When intermetallic Pd5Au2Sn (I4/mmm, No. 139) is calculated with r2SCAN+rVV10, the volume per atom is 15.8 Å^3/atom.

When AuAlTe2 (Ibam) is calculated with r2SCAN+rVV10, the G is 15 GPa and the modulus of elasticity in tension is 37 GPa.

We ran r²SCAN on TiW4 (R-3m) and found that its G is 113 GPa and its modulus of elasticity in tension is 299 GPa.

We ran r²SCAN on intermetallic CaCdSn (P-62m, No. 189) and found that its formation energy is -0.59 eV/atom.

When Li2ZnSiTe4 (I-42m, No. 121) is calculated with r2SCAN+rVV10, the G is 14 GPa and the modulus of elasticity in tension is 36 GPa.

When RbCO2N3 (Pm) is calculated with HSE06, the volume per atom is 21.7 Å^3/atom.

We ran r²SCAN on CuGa3 (Immm) and found that its density ρ is 6.79 g/cc, its decomposition energy (negative if stable) is 40 meV/atom, its E_coh is 3.13 eV/atom and its electronic DOS g(EF) is 0.32 per eV per atom.

We ran r2SCANh on lithium tantalum oxide (LiTaO2) (P63/mmc, No. 194) (remark: without LO-TO splitting) and found that its top zone-centre optical mode is 706 1/cm.

We ran r2SCAN+U on the (010) face of Li2MnGeO4 (Pmn21, No. 31) and found that its IP is 5.12 eV.

We ran r²SCAN on the (102) surface of ScCu6Si2 (P4/mmm) and found that its surface energy γ is 1.52 J/m2.

When CrSnAsO6 (P-31c, No. 163) is calculated with r2SCAN+U, the formation energy is -1.86 eV/atom.

We ran HSE06+D3 on AlSbO3 (R-3, No. 148) and found that its calculated E_gap is 3.68 eV.

When Ag2GeS3 (Cmc21, No. 36) (temperature: 300) is calculated with Boltzmann equation in PET-MAD, on a structure that the potential relaxed and DFT didn't, the MLIP-predicted mean relative line width of the phonon modes at 300 K from the Peierls-Boltzmann equation is 14.74 %.

We ran r²SCAN on tetragonal CsReO4 (I41/amd, No. 141) and found that its density ρ is 4.94 g/cc, its decomposition energy (negative if stable) is 10 meV/atom and its E_coh is 5.31 eV/atom. Experiment gives CsReO4 (orthorhombic H0_4, Pnma) a density of 4.99 g/cm³.

We ran r2SCAN+rVV10 on ErZnAsO (P4/nmm, No. 129) and found that its bulk modulus B is 91 GPa.

When intermetallic HfIrCu (Cmcm, No. 63) is calculated with r²SCAN, the G is 68 GPa and the modulus of elasticity in tension is 183 GPa.

When intermetallic Th2Hg3Sn3 (Pmmm, No. 47) is calculated with r²SCAN, the formation energy is -0.40 eV/atom.

We ran r²SCAN on the (110) face of Ca3Pb2Ga2SiO12 (I41/acd, No. 142) (remark: perhaps lowered by a distortion) and found that its surface energy γ is 1.79 J/m2.

We ran HSE06 on Fe-langasite Ba3Fe3TaSi2O14 and found that its calculated minimum vertical gap between the valence and conduction bands is 4.30 eV and its calculated band gap including spin-orbit coupling is 4.10 eV.

We ran r2SCAN+U, with PBEsol+U's ε∞ on potassium calcium vanadium fluoride (KCaV2F9) (C2221, No. 20) and found that its highest Γ-point phonon frequency including LO–TO splitting is 651 1/cm.

We ran r2SCAN+rVV10, at 300 K with vibrations on erbium antimonide (Er4Sb3) (I-43d, No. 220) and found that its phonon-corrected volume V at 300 K from the r2SCAN meta-GGA is 26.59 Å^3/atom.

We ran HSE06 on Na3MoN3 (Cc) and found that its calculated minimum vertical gap between the valence and conduction bands is 2.52 eV.

We ran GW (G₀W₀@r2SCAN) on β-TaON (P21/c, No. 14) (start: r²SCAN) and found that its calculated E_gap is 3.03 eV. Experiment gives it a band gap of 2.5 eV.

We ran r²SCAN on the (110) face of YPd2B2C (I4/mmm, No. 139) and found that its work function Φ is 3.86 eV.

We ran PBEsol on nickel aluminum germanide (Ni2AlGe3) (C2221, No. 20) and found that its calculated E_gap is 0.00 eV.

We ran AMSET without the carriers' screening of phonons (r2SCAN's bands fitted to HSE06's, with spin-orbit coupling) on BiScTeO6 (P-31c) and found that its polar optical phonon (POP) fraction of intrinsic electron scattering at 300 K is 99 %, its best-to-worst-axis S²σ ratio at 300 K from AMSET, at the electron concentration that maximizes the best-axis S²σ is 1.1, its maximum n-type power factor along the best axis at 300 K (AMSET) is 1.4 μW/(cm K²), its n-type electrical conductivity from AMSET at a carrier density of 10¹⁹ cm⁻³ and T = 300 K is 39 S/cm and its AMSET-calculated mobility at 300 K for an electron concentration of 10¹⁹ cm⁻³ is 24 cm²/(V s).

When tin vanadium oxide (SnVO4) (C2/m, No. 12) is calculated with r²SCAN, the volume per atom is 11.6 Å^3/atom.

We ran r2SCAN+rVV10 on Y6C2N (C2/m, No. 12) and found that its density ρ is 4.76 g/cc, its decomposition energy (negative if stable) is 21 meV/atom, its E_coh is 5.86 eV/atom and its electronic DOS g(EF) is 0.54 per eV per atom.

When CaCN2 (R-3m, No. 166) is calculated with r2SCANh, the calculated E_gap is 4.67 eV.

When ZnIn2SiN4 (I-42m) is calculated with r²SCAN, the formation energy is -0.47 eV/atom.

We ran r²SCAN on the (0001) surface of YIr2O6 (P-31m) and found that its IP is 5.86 eV.

We ran r²SCAN on intermetallic Y2In (P63/mmc, No. 194) and found that its volume per atom is 28.4 Å^3/atom. In experiments on it, the volume is 28.26 Å³/atom (diffraction).